{"compound": "Ca3Ti4N7", "space_group": "C2/m, #12", "method": "r2SCAN", "B0 [GPa]": 140}
{"compound": "Mg2MnAu3Sb3", "space_group": "Imm2, #44", "method": "r2SCAN", "largest atomic magnetic moment [μB]": 4.37, "μ_0M_s [T]": 0.00, "abs(P(EF)) [%]": 0.00, "E(lowest non-FM order) − E(FM) [meV per magnetic atom]": -10}
{"compound": "Cs3BiTe3", "space_group": "P2_13, #198", "system": "(201) surface", "method": "r²SCAN+rVV10", "surface energy [J/m2]": 0.3}
{"compound": "Tl2Hg4AlBr3Cl6", "space_group": "P-1, #2", "method": "HSEsol", "calculated Eg (direct) [eV]": 3.78, "calculated E_gap with SO coupling [eV]": 3.47, "ρ [g/cc]": 5.22, "energy relative to the most stable decomposition products [meV per atom]": 27}
{"compound": "CaLa(O2)2F", "space_group": "Cm, #8", "method": "r2SCAN", "B0 [GPa]": 108}
{"compound": "Y4AsSe3", "space_group": "P6_3/mmc, #194", "system": "spin-orbit: if heavy", "method": "r2SCAN", "phonon-limited resistivity at 300 K along the most conductive direction (r2SCAN, with any spin-orbit correction) [micro-ohm cm]": 24.97, "ratio of worst-direction to best-direction resistivity in r2SCAN, after any SOC correction": 2.67, "ρph(77 K) from Ziman's formula (r2SCAN, with any SOC correction) [micro-ohm cm]": 5.18, "relative increase in electron-phonon resistivity with temperature at 300 K in r²SCAN (spin-orbit correction included, if any) [% per K]": 0.357, "Drude relaxation time at 300 K (r2SCAN, with any spin-orbit correction) [fs]": 14.3, "plasma frequency (r2SCAN, with any SOC correction) [eV]": 3.30}
{"compound": "NbMoF8", "space_group": "Cmmm, #65", "method": "r²SCAN+U+rVV10", "net magnetization [Bohr magnetons per atom]": 0.0}
{"compound": "Ge2Te", "space_group": "Cmcm", "method": "r²SCAN+rVV10", "B0 [GPa]": 36}
{"compound": "K2V3O8 fresnoite", "experiment": "optical gap = 0.5 eV (in the basal plane, ab-plane reflectance with Kramers-Kronig analysis)", "method": "HSE06", "calculated VBM–CBM gap [eV]": 3.1}
{"compound": "BaPdF4", "space_group": "P4_2/mmc, #131", "method": "r²SCAN+rVV10", "net magnetization [Bohr magnetons per atom]": 0.0}
{"compound": "Cd2PI", "space_group": "I-42d, #122", "method": "r2SCAN", "net magnetization [Bohr magnetons per atom]": 0.0}
{"compound": "Ba2Pd2Au", "space_group": "Cmce", "method": "PBEsol", "modulus of rigidity [GPa]": 18, "elastic modulus [GPa]": 48}
{"compound": "In4Sb3P", "space_group": "Pmm2, #25", "method": "r²SCAN+rVV10", "net magnetization [Bohr magnetons per atom]": 0.0}
{"compound": "Sc7O6N", "space_group": "R-3, #148", "method": "r2SCAN", "net magnetization [Bohr magnetons per atom]": 0.0}
{"compound": "Hf6TaN8", "space_group": "Fm-3m, #225", "method": "isotropic Eliashberg theory in r²SCAN", "superconducting critical temperature Tc from the isotropic Eliashberg equations [K]": 10.7}
{"compound": "MgGa2GeN4", "space_group": "Cmc2_1, #36", "method": "DD-r²SCANH with spin-orbit coupling", "lowest direct band-to-band transition energy minus band gap in DD-r2SCANH [eV]": 0.00}